Simulation summary

When KHgBr2Cl in No. 11 is calculated with r²SCAN, the r2SCAN Eg w/o SOC is 2.65 eV.
When BeTe in No. 164 is calculated with r²SCAN, the r2SCAN Eg w/o SOC is 2.26 eV. Experimentally, BeTe (F-43m) has a band gap of 2.8 eV (indirect).
We ran r²SCAN on AgMoO2(PO4) in No. 14 and found that its r2SCAN Eg w/o SOC is 2.18 eV.
When Rb2TiHF7 in P21/m is calculated with r²SCAN, the r2SCAN Eg w/o SOC is 5.56 eV.
We ran r²SCAN on Ba3Sn2O7 in No. 65 and found that its r2SCAN Eg w/o SOC is 2.61 eV.
When RhVO4 in I41md is calculated with r²SCAN, the r2SCAN Eg w/o SOC is 0.37 eV.
We ran r²SCAN on C3H4BrN3O3Pb in No. 33 and found that its r2SCAN Eg w/o SOC is 3.44 eV.
We ran r²SCAN on Ca3Ti2O7 in No. 60 and found that its r2SCAN Eg w/o SOC is 2.98 eV. As measured, Ca3Ti2O7 (Cmc21) has a band gap of 3.94 eV (single crystal, 300 K, optical absorption).
When FrHg3F7 in No. 12 is calculated with r²SCAN, the r2SCAN Eg w/o SOC is 1.70 eV.
We ran r²SCAN on Cs3RbMg2Cl8 in No. 164 and found that its r2SCAN Eg w/o SOC is 5.67 eV.
We ran r²SCAN on zircon-type ScPO4 and found that its r2SCAN Eg w/o SOC is 5.19 eV. In the lab, ScPO4 (I41/amd) shows a band gap of 7.2 eV.
We ran r²SCAN on Ac(HF)(BF4)2F in No. 11 and found that its r2SCAN Eg w/o SOC is 8.71 eV.